Computed values

Calculations on PbB$_2$Se$_3$S in C2, No. 5 with HSE06 yield a calculated energy gap of 2.54 eV. With WC, we obtain for Cd$_2$STe in P-4m2, No. 115 (+3.6% uniaxial strain along [100], other dimensions held) a calculated energy gap of 0.27 eV. Calculations on HfGeSe$_4$ in I4$_1$/a, No. 88 with HSE06 yield a calculated energy gap of 0.00 eV. With PBEsol, we obtain for infinite-layer SrCuO$_2$ (+1.6% biaxial strain in the (001) plane) a calculated energy gap of 0.00 eV. In experiments on unstrained SrCuO2 (phase not stated), the optical gap is 1.8 eV. With r2SCAN, we obtain for ZrGeO$_4$ in I4$_1$/amd, No. 141 (+1% biaxial strain in the (001) plane) a calculated energy gap of 5.09 eV. With PBEsol+DMFT, we obtain for Mg$_3$VO$_4$ in P2/c, No. 13 (-2.4% biaxial strain in the (100) plane) a calculated energy gap of 3.44 eV. With PBEsol, we obtain for K$_3$Mg$_2$F$_7$ in I4/mmm, No. 139 a calculated energy gap of 6.73 eV. With HSE03, we obtain for ScVO$_4$ in I4$_1$/amd, No. 141 (on the lattice of DyVO4) a calculated energy gap of 3.79 eV. As measured, unstrained ScVO4 (I41/amd) has an optical gap of 3.49 eV (77 K, lowest band of the luminescence excitation spectrum). With HSE06, we obtain for BaSrCa$_2$Li in P4/mmm, No. 123 (on the lattice of BaSrCa2Cu) a calculated energy gap of 0.00 eV. Calculations on B20 CoSi (+3% uniaxial strain along [111]) with HSE06 yield a calculated energy gap of 0.00 eV. With HISS, we obtain for BaSr3O4 in Pm-3m (+2% biaxial strain in the (001) plane) a calculated energy gap of 4.41 eV. Calculations on Zn$_4$S$_3$Te in Pmm2, No. 25 with r2SCAN+rVV10 yield a calculated energy gap of 1.69 eV. Calculations on Re$_5$Ga in Cmmm, No. 65 (-1.5% biaxial strain in the (100) plane) with LAK yield a calculated energy gap of 0.00 eV. Calculations on Y$_3$ScO in Pm-3m, No. 221 with HISS yield a calculated energy gap of 0.00 eV. With DSH, we obtain for In$_3$Al$_3$Sb$_2$As$_4$ in P3m1, No. 156 (-2% biaxial strain in the (11-20) plane) a calculated energy gap of 1.04 eV. Calculations on BiGaF$_6$ in R-3, No. 148 with PBE0+SOC (remark: doubtful: the k-points may have missed a band edge, or a crossing of bands) yield a calculated energy gap of 6.28 eV. Calculations on Nb$_2$VMo in C2, No. 5 with HSE06 yield a calculated energy gap of 0.00 eV. With HSE06, we obtain for TiZr$_2$Si$_2$ in P4/mbm, No. 127 a calculated energy gap of 0.00 eV. With HSE06, we obtain for Mg$_2$Cu$_3$S$_4$Te in R3m, No. 160 (-1.5% uniaxial strain along [0001]) a calculated energy gap of 0.00 eV. With PBEsol+DMFT, we obtain for NbSi2C3 in I-4m2 a calculated energy gap of 0.00 eV. With HSE06, we obtain for scheelite-type BaWO$_4$ in I4$_1$/a, No. 88 (+2% biaxial strain in the (001) plane) a calculated energy gap of 6.31 eV. Calculations on MnAlSn in Pnma, No. 62 (+1.6% biaxial strain in the (001) plane) with PBEsol yield a calculated energy gap of 0.31 eV. Calculations on Cu2MgGeS2Te2 in Fmm2 (on the lattice of Cu2CdGeS2Te2) with GW (G0W0 from HSE06) yield a calculated energy gap of 1.12 eV. Calculations on wurtzite CdO (+2% uniaxial strain along [1-100]) with HSE06 yield a calculated energy gap of 0.87 eV. When unstrained CdO (Fm-3m) is measured, the optical gap is 2.5 eV (direct).